Simulation summary

r²SCAN+rVV10 run on alpha-BaCu2S2 finished: bulk modulus = 78 GPa
r2SCAN run on ZrGe (space group Pnma) finished: bulk modulus = 132 GPa
r²SCAN+rVV10 run on Y2O2Se (space group I4/mmm, #139) finished: bulk modulus = 93 GPa
r2SCAN run on Mn4GaGe3 (space group R3) finished: bulk modulus = 78 GPa
r2SCAN run on Ti7CrAl24 (space group P4/mmm, #123) finished: bulk modulus = 110 GPa
r2SCAN run on SrI2 (space group Fm-3m) finished: bulk modulus = 24 GPa
r2SCAN run on AlB3C3 (space group C2/m, #12) finished: bulk modulus = 188 GPa
r2SCAN run on FeTaO4 (space group Pmc21, #26) finished: bulk modulus = 167 GPa
r2SCAN run on LiCuMn3Te4 (space group Pna21) finished: bulk modulus = 44 GPa
r²SCAN+rVV10 run on SnO (space group P21/c, #14) finished: bulk modulus = 23 GPa [experiment: SnO (P4/nmm): bulk modulus 35 GPa (powder, energy-dispersive X-ray diffraction under pressure)]
r2SCAN run on BiVO4 (space group P21/c) finished: bulk modulus = 28 GPa [experiment: BiVO4 (C2/c): bulk modulus 150 GPa]
r2SCAN run on Na2NiCoO4 (space group P2/m) finished: bulk modulus = 145 GPa
r2SCAN run on CsAgI2 (space group C2/c) finished: bulk modulus = 13 GPa
r²SCAN+rVV10 run on SrGe2 (space group P-3m1, #164) finished: bulk modulus = 54 GPa
r2SCAN run on Zr3N4 (space group C2/m, #12) finished: bulk modulus = 193 GPa [experiment: Zr3N4 (cubic, I-43d): bulk modulus 224 GPa]
r2SCAN run on dhcp La (space group P63/mmc, #194) finished: bulk modulus = 23 GPa [experiment: bulk modulus 26.6 GPa (298 K)]
r2SCAN run on Mn3Be (space group Fm-3m, #225) finished: bulk modulus = 91 GPa
r2SCAN run on BeW2CN2 (space group R3m, #160) finished: bulk modulus = 330 GPa
r2SCAN run on ordered CrMn2Ge0.5Si0.5C (space group Amm2, #38) finished: bulk modulus = 138 GPa
r2SCAN run on CrRu2Rh2 (space group Cmcm, #63) finished: bulk modulus = 252 GPa
r2SCAN run on BaCo2O3 (space group I41/amd, #141) finished: bulk modulus = 118 GPa
r²SCAN+U run on V12Si5O24 (space group C2) finished: bulk modulus = 175 GPa
r²SCAN+rVV10 run on Li2Pd(OH)6 (space group P-3, #147) finished: bulk modulus = 51 GPa
r2SCAN run on TaMn (space group R-3m) finished: bulk modulus = 154 GPa